First-principles data

When tetragonal La₂ScIr₄Si₃ in P4̄m2 is calculated with DFT (r2SCAN), the volume per atom is 18.4 Å³/atom.
We ran DFT (r2SCAN) on triclinic MgGaSn in P1̄ and found that its volume per atom is 22.7 Å³/atom.
When tetragonal Ca₂IrPt₃Si₄ in P4̄m2 is calculated with DFT (r2SCAN), the volume per atom is 17.0 Å³/atom.
When K3Tl4AgCl8 in R-3m is calculated with r2SCAN+rVV10, the volume per atom is 29.7 Å³/atom.
We ran DFT (r2SCAN) on monoclinic Ti₂RhIrSb₂ in Pm and found that its volume per atom is 19.1 Å³/atom.
We ran DFT (r2SCAN) on MnCu5Al6 in Immm and found that its volume per atom is 12.9 Å³/atom.
When orthorhombic Mn₄FeGe in Cmmm is calculated with DFT (r2SCAN), the volume per atom is 13.3 Å³/atom.
When monoclinic Ba₃Ga₁₀GeO₂₀ in C2/m is calculated with DFT (r2SCAN), the volume per atom is 13.3 Å³/atom.
We ran DFT (r2SCAN) on Pd5Pt6Ga in Immm and found that its volume per atom is 15.0 Å³/atom.
We ran DFT (r2SCAN) on hexagonal Mg₄Ru₂GeSi in P6̄m2 and found that its volume per atom is 17.1 Å³/atom.
We ran DFT (r2SCAN) on orthorhombic YPd₆In₅ in Cmmm and found that its volume per atom is 18.0 Å³/atom.
We ran DFT (r2SCAN) on orthorhombic URuS₃ in Pnma and found that its volume per atom is 18.3 Å³/atom.
When trigonal KIrIO₆ in P312 is calculated with DFT (r2SCAN), the volume per atom is 15.7 Å³/atom.
When RuVCl6 in P31m is calculated with r2SCAN+U+rVV10, the volume per atom is 23.2 Å³/atom.
When hexagonal MgAg₂Ga₆ in P6/mmm is calculated with DFT (r2SCAN), the volume per atom is 17.8 Å³/atom.
When MnCr2MoO8 in Cmmm is calculated with r2SCAN+U, the volume per atom is 10.0 Å³/atom.
We ran DFT (r2SCAN) on CaAu2Sn3 in C2/m and found that its volume per atom is 24.4 Å³/atom.
When ZrTi in Pmma is calculated with DFT (r2SCAN), the volume per atom is 20.4 Å³/atom.
When monoclinic K₄U₃TiN₈ in C2 is calculated with DFT (r2SCAN), the volume per atom is 16.4 Å³/atom.
We ran DFT (r2SCAN) on orthorhombic ZrIr₆Ga₅ in Cmmm and found that its volume per atom is 14.5 Å³/atom.
When rhombohedral Ca₃LaNi₈ in R3m is calculated with DFT (r2SCAN), the volume per atom is 15.3 Å³/atom.
When monoclinic La₃Co₂Zn₄ in C2/m is calculated with DFT (r2SCAN), the volume per atom is 21.9 Å³/atom.
We ran DFT (r2SCAN) on hexagonal NaSiBO₄ in P6₃ and found that its volume per atom is 10.2 Å³/atom. In experiments on it, the volume is 10.25 Å³/atom (diffraction).
When tetragonal KAuIn₃ in I4mm is calculated with DFT (r2SCAN), the volume per atom is 27.8 Å³/atom.
When BaRhSb in P213 is calculated with r2SCAN+rVV10, the volume per atom is 28.7 Å³/atom.
When Rb2SeI2Cl4 in I4/m is calculated with r2SCAN+rVV10, the volume per atom is 32.1 Å³/atom.
When triclinic C₁₆H₈Fe₃N₂O₈S₂ in P1̄ is calculated with r2SCAN+rVV10, the volume per atom is 12.5 Å³/atom.
We ran DFT (r2SCAN) on orthorhombic MgAg₂Zn₆ in Immm and found that its volume per atom is 15.9 Å³/atom.
We ran DFT (r2SCAN) on trigonal Y₂Ni₁₂P₇ in P3̄ and found that its volume per atom is 12.3 Å³/atom.
We ran DFT (r2SCAN) on Ag3OF2 in Pnma and found that its volume per atom is 13.7 Å³/atom.
We ran DFT (r2SCAN) on tetragonal Mg₃TiPt₄ in P4/mmm and found that its volume per atom is 15.5 Å³/atom.
We ran r2SCAN+rVV10 on monoclinic cesium tetrabromomercurate(II) in P2₁/c and found that its volume per atom is 39.2 Å³/atom. Experimentally, it has a volume of 40.00 Å³/atom (213 K, diffraction).